{"formula": "V2AsO6", "sg": "Pc", "xc": "r²SCAN+U", "theoretical band gap E_g [eV]": 0.5}
{"formula": "HfWO5", "sg": "P-1", "xc": "r²SCAN+rVV10", "ΔE_f [eV per atom]": -3.0}
{"formula": "AuInHfO5", "sg": "P212121", "xc": "DFT (r2SCAN)", "atomic volume [Å³ per atom]": 14}
{"formula": "manganese cobalt nickel boride MnCo3Ni4B4", "sg": "P-3m1", "xc": "DFT (r2SCAN)", "remark": "the magnetic order is undecided", "net magnetization [Bohr magnetons per atom]": 0.3}
{"formula": "beryllium fluoride BeF2", "sg": "P21/c", "measured": "BeF2 (phase not stated): formation enthalpy -1027 kJ/mol (298 K)", "xc": "r²SCAN0", "ΔE_f [eV per atom]": -3.6}
{"formula": "Ga3BaSbO5", "sg": "P21", "xc": "DFT (r2SCAN)", "ρ [g cm⁻³]": 5.63, "E_compound − E_competing phases [meV/atom]": 74, "cohesive energy per atom [eV per atom]": 4.74, "density of states at the Fermi level [per eV per atom]": 0.03}
{"formula": "PtAu2CrO6", "sg": "Imma", "xc": "r²SCAN+U", "theoretical band gap E_g [eV]": 0.0}
{"formula": "LaMnHfO5", "sg": "Cc", "xc": "r²SCAN+U", "atomic volume [Å³ per atom]": 12}
{"formula": "NdAlBi2", "sg": "C2221", "xc": "r²SCAN+rVV10", "remark": "4f moments left out", "net magnetization [Bohr magnetons per atom]": 0.0}
{"formula": "bismuth platinum oxide BiPt3O4", "sg": "Pm-3n", "case": "(310)-oriented surface", "xc": "DFT (PBEsol)", "remark": "perhaps lowered by a distortion", "γ_surf [J/m²]": 0.3}
{"formula": "zinc molybdenum oxide ZnMo2O5", "sg": "Cm", "xc": "DFT (r2SCAN)", "atomic volume [Å³ per atom]": 11}
{"formula": "nickel gallium telluride NiGaTe2", "sg": "P-6m2", "xc": "r²SCAN+rVV10", "remark": "the magnetic order is undecided", "maximum magnetic moment on an individual atom [μ_B]": 0.73, "magnetization [T]": 0.05, "spin polarization ratio at the Fermi energy (absolute value) [%]": 11, "energetic preference for ferromagnetism over the lowest-lying alternative ordering [meV per magnetic atom]": 0.0}
{"formula": "Ta-Mn-Al compound Ta2Mn3Al", "sg": "R-3m", "case": "(20-25)-oriented surface", "xc": "DFT (r2SCAN)", "γ_surf [J/m²]": 2.6}
{"formula": "Si3O4", "sg": "P2", "xc": "DFT (r2SCAN)", "ρ [g cm⁻³]": 2.49, "E_compound − E_competing phases [meV/atom]": 73, "cohesive energy per atom [eV per atom]": 6.14}
{"formula": "iridium molybdenum telluride IrMo3Te5", "sg": "P-1", "case": "spin polarisation off", "xc": "r²SCAN+rVV10", "ΔE_f [eV per atom]": -0.3}
{"formula": "Sc7Zr2S11", "sg": "P-1", "xc": "r²SCAN+rVV10", "average discharge voltage to a 0.05 V cutoff vs. Li metal [V]": 0.29, "Li storage capacity down to 0.05 V [mAh/g]": 694, "volumetric change when discharged against lithium to a 0.05 V cut-off [%]": 90}
{"formula": "V-Fe-Sn compound V3Fe3Sn4", "sg": "C2/m", "xc": "DFT (r2SCAN)", "atomic volume [Å³ per atom]": 17}
{"formula": "B4 MgS", "measured": "MgS (Fm-3m): volume 17.61 Å³/atom (diffraction)", "xc": "r²SCAN+rVV10", "atomic volume [Å³ per atom]": 22}
{"formula": "ruthenium silicide Ru3Si", "sg": "Pmma", "xc": "DFT (r2SCAN)", "ρ [g cm⁻³]": 10.58, "E_compound − E_competing phases [meV/atom]": 51, "cohesive energy per atom [eV per atom]": 6.17, "density of states at the Fermi level [per eV per atom]": 0.57}
{"formula": "VNbSrKO6", "sg": "Fddd", "case": "(012)-oriented surface", "xc": "DFT (r2SCAN)", "γ_surf [J/m²]": 1.1}
{"formula": "palladium tin ruthenium telluride Pd2SnRuTe6", "sg": "P2/m", "xc": "r²SCAN+rVV10", "net magnetization [Bohr magnetons per atom]": 0.0}
{"formula": "Co-Ni compound CoNi", "sg": "Pnma", "measured": "CoNi (fcc, Fm-3m): shear modulus 69.6 GPa, Young's modulus 183.4 GPa (tensile test)", "xc": "DFT (PBEsol)", "shear modulus μ [GPa]": 109, "elastic modulus [GPa]": 284}
{"formula": "Mg-Mn-Ni compound Mg3MnNi4", "sg": "Im-3m", "xc": "DFT (r2SCAN)", "ρ [g cm⁻³]": 5.67, "cohesive energy per atom [eV per atom]": 3.51, "density of states at the Fermi level [per eV per atom]": 0.226}
{"formula": "sodium iron iridium oxide Na2FeIrO6", "sg": "P21/c", "xc": "r²SCAN+U", "net magnetization [Bohr magnetons per atom]": 0.3}
{"formula": "lithium aluminum fluoride Li3AlF6", "sg": "P21/c", "xc": "r²SCAN0", "theoretical minimum vertical gap between the valence and conduction bands [eV]": 12.39, "ρ [g cm⁻³]": 3.02}
{"formula": "Nb2SiO5", "sg": "P-1", "xc": "DFT (r2SCAN)", "ΔE_f [eV per atom]": -2.7}
{"formula": "BeB4O8H2", "sg": "P21", "xc": "DFT (r2SCAN)", "incompressibility [GPa]": 130}
{"formula": "gallium niobium oxide GaNbO3", "sg": "P21/c", "xc": "DFT (r2SCAN)", "theoretical minimum vertical gap between the valence and conduction bands [eV]": 0.53}
{"formula": "NiCoAlO4", "sg": "I-42d", "case": "plane: (0 1 0), along: 1 0 0", "xc": "DFT (r2SCAN)", "ideal shear strength [GPa]": 25.8, "critical shear strain γ_c at peak stress [%]": 22}
{"formula": "HfNi2N", "sg": "P4/nmm", "xc": "DFT (r2SCAN)", "remark": "the magnetic order is undecided", "maximum magnetic moment on an individual atom [μ_B]": 0.49, "magnetization [T]": 0.21, "spin polarization ratio at the Fermi energy (absolute value) [%]": 76, "energetic preference for ferromagnetism over the lowest-lying alternative ordering [meV per magnetic atom]": 3}
{"formula": "Fe2V2O7", "sg": "Fdd2", "xc": "r²SCAN+U", "energetic preference for ferromagnetism over the lowest-lying alternative ordering [meV per magnetic atom]": -2}
{"formula": "Mg-Rh-Ir-Zn compound MgRhIr2Zn6", "sg": "Cmmm", "xc": "DFT (r2SCAN)", "ρ [g cm⁻³]": 10.82, "E_compound − E_competing phases [meV/atom]": 76, "cohesive energy per atom [eV per atom]": 3.31, "density of states at the Fermi level [per eV per atom]": 0.33}